1. PtPd2Au (P4/mmm), +3% biaxial strain in the (001) plane: r²SCAN density of states within about 0.2 eV of the Fermi level 1.344 states/eV per atom, mean Fermi velocity 2.823 10⁵ m/s, mean in-plane stress, positive in tension 2.995 GPa
2. Cu2ZnSnSe4 (I-42m): r²SCAN energy of formation -0.47 eV per atom [experimental value: Cu2ZnSnSe4 (I-4): formation enthalpy -392 kJ/mol (calorimetry of direct synthesis from the elements)]
3. SbOBr (antimonyl bromide) (No. 129), +4.5% (001) biaxial strain, out-of-plane dimension fixed: HSE12 calculated band gap 2.38 eV
4. Ga₅Al₂P₃Sb₄ (No. 160): SevenNet-0 (machine-learned potential) lowest optical phonon at the zone centre (negative if imaginary) 19.15 cm⁻¹
5. Ba₃Y₂MoO₉ (No. 164): evGW0@r²SCAN calculated smallest direct gap 4.054 eV
6. SrWO4 (P2/c), +3% uniaxial strain along [001]: GGA-PBEsol hole mass (harmonic mean over directions) 1.919 m_e, energy relative to the unstrained cell 4.794 meV/atom, uniaxial stress, positive in tension 3.392 GPa
7. MnRe₂O₈ (manganese perrhenate) (No. 164), biaxial ε_∥ = +1%, (0001) plane: rVV10 (remark: not the ground state) calculated band gap 1.23 eV
8. NaK3ZrSe2S2 (Cmm2): r²SCAN0+SOC onset of strong absorption (10 per μm) 4.877 eV, reflectance at 589 nm 5.666 %, refractive index at 589 nm 1.625, extinction coefficient at 589 nm 0.000, refractive index at 193 nm 1.584, extinction coefficient at 193 nm 0.824
9. Nb₅Mo (No. 123): MACE-MPA-0 (machine-learned potential) (remark: without LO-TO splitting) top optical phonon 227 cm⁻¹
10. ordered Zr₁.₅Ti₀.₅CPb (No. 156): PET-MAD-S 1.6 (machine-learned potential) bulk modulus 98 GPa
11. Y₃AlN (No. 221): N12 bulk modulus 97 GPa
12. PtMoO₄ (No. 13): r²SCAN density 8.767 g/cm³, mean distance to the nearest neighbour 1.939 Å, lattice constant a 4.607 Å, lattice constant b 5.752 Å, lattice constant c 5.078 Å, β of the conventional cell 91.24 °
13. Ga₂AlAs₃ (No. 21): GGA-PBEsol bulk modulus 70 GPa
14. Sc₂Fe₃Ir (No. 166), magnetic configuration: parallel: GGA-PBEsol net moment 0.76 μB per atom
15. ordered Mg₀.₃₇₅Cd₀.₂₅Zn₀.₃₇₅O (No. 8), under 12 GPa pressure: r²SCAN hole mass (harmonic mean over directions) 1.125 m_e
16. ZnV2O4 (R3m), spins alternating (11-20) planes: r²SCAN (remark: doubtful: the cells may be in different spin or electronic states, so their differences needn't come from the stated change) density of states within about 0.4 eV of the Fermi level 0.363 states/eV per atom, spin polarisation near the Fermi level 22.32 %, largest spin moment on one atom 1.333 μB [experimental value: ZnV2O4 (spinel): ordered moment 0.6 μB (for V, approximate, below Néel temperature)]
17. Zr₂HfCu₃ (No. 123): r²SCAN (remark: doubtful: the cells may be in different spin or electronic states, so their differences needn't come from the stated change) density of states within about 0.2 eV of the Fermi level 1.374 states/eV per atom
18. CuSnBi (I4mm): r²SCAN+rVV10 density of states within about 0.2 eV of the Fermi level 0.411 states/eV per atom
19. ordered Hf₀.₅Zr₀.₂₅Ti₀.₂₅O₂ (No. 12), +1.5% (001) biaxial strain, out-of-plane dimension fixed: r²SCAN (remark: doubtful) mean electron mass 1.28 electron masses
20. VFeCu₄ (No. 65): GGA-PBEsol (remark: doubtful) bulk modulus 167 GPa
21. Ba₂Ga₂O₅ (No. 46), in the Ba₂In₂O₅ lattice: r²SCAN mean electron mass 0.21 electron masses
22. TiMo₄In (No. 216): r²SCAN density of states within about 0.2 eV of the Fermi level 0.816 states/eV per atom, shear modulus (Hill average) 71.14 GPa, Young's modulus (Hill average) 189.9 GPa, elastic constant C11 262.4 GPa, elastic constant C12 155.6 GPa, elastic constant C44 86.19 GPa
23. FePt₅ (No. 12), biaxial ε_∥ = +2%, (100) plane: PET-OMat-S (machine-learned potential) volume 15.4 Å³ per atom
24. MgBi₂O₆ (No. 12): HSE onset of strong absorption (10 per μm) 2.458 eV, reflectance at 589 nm 19.26 %, refractive index at 589 nm 2.536, extinction coefficient at 589 nm 0.245, refractive index at 193 nm 1.920, extinction coefficient at 193 nm 0.773